DFT results

crystal  space group  theory  remark  result  observed
K3SiTe3  C2/m  r²SCAN+rVV10  -  V/N 36.6 A^3/atom  volume 37.13 Å³/atom (diffraction)
radium magnesium oxide Ra2MgO3  Immm  r²SCAN+rVV10  -  V/N 18.8 A^3/atom  -
Cd2ZnSe2S  Cmc21  r²SCAN+rVV10  -  theoretical density 5.31 g/cm³; energy above the lowest-energy combination of other phases 22 meV per atom; cohesive energy per atom 2.92 eV per atom  -
CrTeBr  Pmmn  r²SCAN+rVV10  without scattering by electrons or spins; metallic, and in good metals electrons carry most of the heat; the lattice part leaves out scattering by electrons, so may be too high  aa component of the lattice thermal conductivity tensor at 300 K (BTE with r2SCAN force constants) 13.02 W m⁻¹ K⁻¹; BTE-calculated b-direction phonon thermal conductivity κ_ph at 300 K in r2SCAN 6.68 W m⁻¹ K⁻¹; r2SCAN BTE lattice thermal conductivity along c at 300 K 0.95 W m⁻¹ K⁻¹; Tr(κ_L)/3 of the isotopically pure material at 300 K (BTE, r2SCAN functional) 7.08 W m⁻¹ K⁻¹; vdW-corrected r2SCAN phonon thermal conductivity κ_ph in the direction of best heat conduction at 300 K 13.0 W m⁻¹ K⁻¹  -